Simulation summary

When Bi4O7 (P-1) is measured, the volume is 15.47 Å³/atom (diffraction). Bi₄O₇ in No. 2 was studied in r²SCAN, where its V/N equals 15.7 Å³ per atom.
A (0001) slab of ScZr₃ in No. 194 was studied in r2SCAN+rVV10, where its surface energy σ equals 1.84 J m-2.
Within r²SCAN, a (110) slab of Bi₃AlO₆ in No. 36 (remark: the crystal distorts in a learned potential) is found to have an electron affinity χ from a semilocal functional of 2.60 eV and a semi-local DFT ionization potential (IP) of 5.83 eV.
Within a fit to the RPA's screening (on r2SCAN's bands), Zn₂Sn₂SbP₃ in No. 5 is found to have a reciprocal screening length of 1.19 Å⁻¹.
As measured, AgBiI4 (rudorffite, hexagonal setting, R-3m) has a band gap of 1.72 eV (powder, UV-vis diffuse reflectance). AgBiI₄ (silver bismuth tetraiodide) in No. 74 was studied in HSE, where its calculated electronic band gap equals 1.83 eV.
Within r2SCAN+U, Gd₇ScV₈F₄₈ in No. 225 is found to have a density of 3.62 g cm⁻³ and a decomposition energy (negative if stable) of 67 meV atom⁻¹.
Within r²SCAN, the point defect Hᵢ in Ti₅NbC₄ in No. 12 is found to have an E_bind (single H interstitial) of 0.85 eV, a volume change on inserting one H atom of -0.1 Å3 and a change in total cell magnetisation on addition of one hydrogen atom of -0.19 Bohr magnetons.
Within GGA-PBEsol, HfTi₂Ge in No. 63 is found to have a V/N of 17.1 Å³ per atom.